Computed values

Measurements on La2Zn17 (R-3m) find a formation enthalpy of -473 kJ/mol (give or take 0.036, at 298 K, by solution calorimetry in tin). We ran rev-vdW-DF2 on La2Zn17 [R-3m] (remark: doubtful: it includes the strain energy of another functional's geometry) and found that its ΔH_f is -0.3 eV atom⁻¹.
We ran DFT-PBE on ordered PbZr0.5Hf0.5O3 [P4mm] (remark: doubtful: it includes the strain energy of another functional's geometry) and found that its ΔH_f is -2.5 eV atom⁻¹.